DFT results

crystal & symmetry & case & measured & functional & remark & volume [Å³/atom] \\
\hline
NbS$_{4}$Sb & Cmmm, No. 65 & - & - & DFT-PBEsol & - & 22.5 \\
cubic strontium fluoride & Fm-3m, No. 225 & -1.2% biaxial strain in the (110) plane & unstrained SrF2 (Fm-3m): volume = 15.54 Å³/atom (diffraction) & MACE-MPA-0 (machine-learned potential) & - & 16.7 \\
spinel CuRh$_{2}$Se$_{4}$ & - & +0.5% biaxial strain in the (110) plane & - & CHGNet 0.3.0 (machine-learned potential) & - & 20.1 \\
Ge$_{2}$O$_{6}$Ti & C222, No. 21 & at 5 GPa & - & rigid-ion Morse (force field) & - & 17.0 \\
MnTe (manganese telluride) & P6$_{3}$/mmc, No. 194 & - & MnTe (Fm-3m): volume = 26.73 Å³/atom (diffraction) & PET-OMat-S (machine-learned potential) & doubtful: it relaxed to a cell whose proportions differ from the given one's by over 8% & 23.3 \\
Sn4S3Se & Imm2 & -1% uniaxial strain along [100] & - & rev-vdW-DF2 & - & 24.7 \\
Al$_{2}$GaInP$_{4}$ & Cm, No. 8 & - & - & DFT-PBEsol & - & 21.5 \\
CuNi & Cmmm, No. 65 & at 6 GPa & - & DFT-PBE & - & 11.0 \\
ordered Sn$_{0.5}$Ge$_{0.5}$Pb$_{3}$ & P-42m, No. 111 & - & - & DFT (LDA) & - & 36.9 \\
FePt$_{3}$ & P4/mmm, No. 123 & at 4.5 GPa & FePt3 (Pm-3m) at ambient pressure: volume = 14.42 Å³/atom (diffraction) & DFT-PBEsol & - & 14.0 \\
NaVO2 & C2/m & - & - & DFT-PBEsol & - & 10.0 \\
ordered Hf$_{0.5}$Ti$_{0.5}$S$_{2}$ & I-4m2, No. 119 & +0.5% biaxial strain in the (100) plane & - & PET-OMat-S (machine-learned potential) & - & 22.5 \\
beta-Ge$_{2}$Hg$_{3}$K$_{2}$S$_{8}$ & - & - & volume = 25.76 Å³/atom (293 K, diffraction) & DFT-PBE & - & 28.0 \\
GaAlO3 & R-3 & - & - & r2SCAN+D4 & - & 9.0 \\
α-quartz silica & P3$_{2}$21, No. 154 & - & volume = 12.56 Å³/atom (diffraction) & DFT-PBEsol & - & 12.8 \\
Ce2BiAlO6 & P4/mmm & - & - & MACE-MPA-0 (machine-learned potential) & - & 14.0 \\